Calculated properties

## MnSrGe (#129)
SevenNet-0 (machine-learned potential) results
volume: 26.9 Å³/atom
observed: volume = 24.26 Å³/atom (diffraction)